First-principles data

Crystal & Symmetry & System & Theory & Volume [Å³ per atom] & observed \\
\hline
CrB-type VB & - & +1.2% (100) biaxial strain & hybrid DFT (HSE06) & 9.0 & unstrained VB (Cmcm): volume 9.16 Å³/atom (295 K, diffraction) \\
Cs2SrMnI5Br & I4mm & - & DFT (r2SCAN) & 44.1 & - \\
Ag2HgBr2I2 & P1 & - & GFN1-xTB (tight binding) & 35.3 & - \\
LaPd2Au & R-3m & - & BEEF-vdW & 21.9 & - \\
monoclinic LaCuSe$_{2}$ & C2/m, monoclinic & - & DFT (PBEsol) & 24.9 & LaCuSe2 (P21/c): volume 23.06 Å³/atom (diffraction) \\
Hf2Si3C5 & I-4m2 & - & DFT (r2SCAN) & 12.4 & - \\
tetragonal CuPS$_{3}$ & P4$_{2}$/mnm, tetragonal & - & hybrid DFT (HSE06) & 22.0 & - \\
orthorhombic Eu$_{2}$Au$_{4}$ZnGaIn$_{2}$ & C222, orthorhombic & - & HISS & 23.1 & - \\